First-principles data

At the DFT-r2SCAN level, Bi2Pt2O7 [Fd-3m] shows a volume of 12.9 Å³/atom. As measured, it has a volume of 12.68 Å³/atom (diffraction).
At the DFT-r2SCAN level, Ba6Sn5O16 [I4/mmm] shows a ΔHf of -2.50 eV per atom.
At the r2SCAN+U, scaled to measurement level, MgBe2F6 [I4/mmm] shows an Eem(Mn²⁺) from r²SCAN+U of 2.48 eV.
According to DFT-r2SCAN, Ir2Si3S3 [R-3] has a ΔHf of -0.74 eV per atom.
According to DFT-r2SCAN, NiCu2Sn3 [Cmmm] has a calculated band gap of 0.00 eV.
According to DFT-r2SCAN, Co3Zn4 [P-3m1] has a volume of 12.5 Å³/atom.
According to r2SCAN+rVV10, the (010) surface of Pt3Sn4Se4 [P1] has an ionization energy of 4.79 eV.
According to r2SCAN+rVV10, Ti12N13 [P-3m1] has a density of 5.33 g/cm3, an energy above the convex hull of competing phases of 74 meV per atom, a cohesive energy of 6.75 eV per atom and a DOS at EF of 0.38 per eV per atom.
According to r2SCAN+U, TlNi15CrSi7O32 [R3m] has a density of 5.66 g/cm3 and an energy above the convex hull of competing phases of 26 meV per atom.
According to r2SCAN+rVV10, Sn(NO3)4 [P21/c] has a bulk modulus K of 14 GPa.
At the r2SCAN+rVV10 level, GdSc23SbTe11S24 [Pm] (remark: the magnetic order is undecided) shows a maximum local magnetic moment of 6.95 μB, a magnetic polarization J of 0.06 T and an E(lowest non-FM order) − E(FM) of -0.4 meV per magnetic atom.
At the r2SCAN+rVV10 level, ordered In0.5Al1.5Te3 [P32] shows a density of 4.87 g/cm3 and a cohesive energy of 3.39 eV per atom.
According to r2SCAN+rVV10, IrAsSe [Pca21] has a bulk modulus K of 173 GPa.
According to HSEsol, KSr7V4O16TeI [P1] has a magnetization M of 0.00 μB/atom.
At the r2SCAN+rVV10 level, TlSc3S5 [P21/m] shows a magnetization M of 0.00 μB/atom.
At the DFT-r2SCAN level, the (20-1) face of MoAs2 (molybdenum diarsenide) [C2/m] shows a r2SCAN-calculated hydrogen adsorption energy ΔE_H of 0.05 eV, a DFT-r2SCAN OH adsorption energy of 0.36 eV and a difference in adsorption energy (H minus OH) at the r2SCAN level of -0.31 eV.
At the r2SCAN+rVV10 level, LiGaAlSbO6 [Pna21] shows an electron band mass of 0.36 mₑ.
According to DFT-HSE06, elpasolite Cs2NaScBr6 [Fm-3m] has a calculated band gap of 4.54 eV.
According to DFT-r2SCAN, the Sc7Ta8N16(10-12) surface [P-3m1] has a specific surface energy of 2.42 J m⁻².
At the DFT-r2SCAN level, CuMg2AlTe4 [I-4] shows a calculated band gap of 2.05 eV.
According to DFT-r2SCAN, the NdPbGe(150) surface [Cmcm] has a specific surface energy of 0.64 J m⁻².
According to r2SCAN+rVV10, Pd2GaAlGe4Ir4Te6 [P21] has a magnetization M of 0.00 μB/atom.
According to DFT-r2SCAN, Li3Cu(SO4)2·2H2O [P1] has a volume of 10.3 Å³/atom.
At the r2SCAN+rVV10 level, the (001) surface of CsHf12Te4Se4 [P4mm] shows a specific surface energy of 0.21 J m⁻².
At the DFT-PBEsol level, the Zr3Ta2Zn3C(10-10) surface [P63/mcm] shows a WF of 4.90 eV.
According to DFT-r2SCAN, the Ta3Au2C2(10-10) surface [P-3m1] (remark: on (10−10), with the saddle 0.67 eV below the gas) has a r2SCAN H2O(g) dissociative chemisorption barrier of 0.00 eV.
According to DFT-HSE06, Mg9Zn2As4Te5 [I-4m2] has a calculated smallest direct gap of 1.54 eV.
According to DFT-HSE06, Rb3K9SiTe3F10 [R32] has a calculated smallest direct gap of 3.35 eV, a calculated E_gap with SO coupling of 3.14 eV, a density of 3.16 g/cm3 and an energy above the convex hull of competing phases of 19 meV per atom.
According to DFT-HSE06, CuTe2O4Br [Pca21] has a calculated smallest direct gap of 3.22 eV and a calculated E_gap with SO coupling of 3.08 eV.
According to DFT-r2SCAN, the Hf3GeSi5(031) surface [F222] has a WF of 4.10 eV.
At the DFT-HSE06 level, SrCaAl4Te8 [P422] shows a calculated smallest direct gap of 2.07 eV.
According to DFT-r2SCAN, LiAlC [F-43m] has a volume of 9.8 Å³/atom.